Computed values

formula & symmetry & system & theory & result & experiment \\
\hline
double perovskite MoZnBa$_{2}$O$_{6}$ & - & point defect $\mathrm{N_{O}}$, substitution level 1/24 & HSE & computed widest gap near the Fermi level 2.003 eV; computed gap between filled and empty levels 0.770 eV; largest spin moment on one atom 0.504 μB & - \\
rutile-type silicon(IV) oxide & - & neutral point defect $\mathrm{H_{i}}$, cell size N$_{atoms}$ = 24 & GGA-PBE & computed widest gap near the Fermi level 5.293 eV; computed gap between filled and empty levels 0.000 eV & undoped SiO2 (P42/mnm): optical gap = 8.75 eV (single crystal, 290 K, optical absorption threshold) \\
Pb2SSe & R-3m & neutral Se-on-Pb antisite, 28-atom cell & WC & computed widest gap near the Fermi level 0.409 eV; computed gap between filled and empty levels 0.409 eV & undoped PbS0.5Se0.5 (alloy, Fm-3m): band gap = 0.33 eV (300 K) \\
PdTl$_{2}$Cl$_{4}$ & P4/mmm & - & GGA-PBE & computed widest gap near the Fermi level 1.104 eV; computed gap between filled and empty levels 1.104 eV & - \\
Al$_{2}$AsSb & P$\bar{4}$m2 & - & PBE0@PBE & computed widest gap near the Fermi level 1.916 eV; computed gap between filled and empty levels 1.916 eV & - \\
AlInPSb & Pmm2 & - & HSE06@PBE & computed widest gap near the Fermi level 0.954 eV; computed gap between filled and empty levels 0.954 eV & - \\
PbSiC$_{2}$ & R3m & neutral point defect $\mathrm{Li_{i}}$, -1% biaxial epitaxial strain on (0001) (ordered-phase indexing), 28-atom simulation cell & GGA-PBE & computed widest gap near the Fermi level 0.473 eV; computed gap between filled and empty levels 0.000 eV & - \\
scheelite-type hafnium germanate & - & point defect $\mathrm{Nb_{Hf}}$, substitution level 1/4 & HSEsol & computed widest gap near the Fermi level 2.707 eV; computed gap between filled and empty levels 2.482 eV; net spin moment of the cell 1 μB; largest spin moment on one atom 0.875 μB & - \\